Computed values

PBEsol gives CaZrN2 [R-3m] (at 4 GPa) a V/N of 13 Å³/atom.
PBEsol predicts that trigonal RbAg3Te2 [No. 164] has a V/N of 34 Å³/atom. Measurements on RbAg3Te2 (C2/m) find a volume of 28.47 Å³/atom (diffraction).
LDA gives hexagonal V2CPb [No. 194] (at the lattice parameters of V2CSn) a calculated bandgap energy of 0.0 eV.
r²SCAN+D4 gives monoclinic K2HOCl [No. 11] (remark: doubtful) a harmonic average of the effective mass of holes over crystal directions of 3.594 m₀.
HSE06 gives tetragonal YPbO2Cl [No. 107] a calculated minimum direct band gap of 4.415 eV.
HLE16 gives rhombohedral CdIn4Bi4S [No. 160] a calculated bandgap energy of 0.0 eV.
r2SCAN predicts that trigonal Sn3S3Se2Te [No. 156] has a calculated bandgap energy of 0.0 eV.
r²SCAN+D3(BJ) gives tetragonal BaTiN2 [No. 122] a calculated minimum direct band gap of 2.218 eV.